Computed values

| Compound | Symmetry | Case | Functional | Remark | Result | lab value |
|---|---|---|---|---|---|---|
| beta-germanium nitride | P6$_3$/m | - | TPSS | doubtful: it includes the strain energy of another functional's geometry | ΔH$_f$ 0.0 eV per atom | Ge3N4 (phase not stated): formation enthalpy = -65.3 kJ/mol (298 K) |
| 1T-titanium ditelluride | P-3m1 | 2D form, 2L | optB86b-vdW | - | E$_{vac}$ − E$_F$ 5.1 eV | TiTe2 (1T-CdI2 type, P-3m1): work function = 5.5 eV ((001) face, very-low-energy electron diffraction) |
| Hf5C2N3 | R-3m | (100) surface, 5.6 Å film | PBE | - | E$_{vac}$ − E$_F$ 4.9 eV | - |
| rock-salt TiC | Fm-3m | - | PET-OMat-S (machine-learned potential) | - | ΔH$_f$ -0.9 eV per atom | formation enthalpy = -185 kJ/mol (NaCl type, 298 K) |